DFT results

Compound, Symmetry, Case, Theory, Result, experimental value
Al3 S4 Sb1 Se2, No. 8, -, DFT-HSE06, computed minimum direct energy gap 3.101 eV, -
Ba4 Br1 I1 P2, No. 10, -, DFT-r2SCAN, volume per atom 39.3 A^3/atom, -
In2O3 (indium sesquioxide), No. 194, -, MACE-MPA-0 (machine-learned potential), volume per atom 14.0 A^3/atom, In2O3 (R-3c): volume = 12.61 Å³/atom (diffraction)
tetrarooseveltite (bismuth orthoarsenate), -, under biaxial strain of -1.5% in the (110) plane, DFT-PBEsol, computed minimum direct energy gap 2.981 eV, -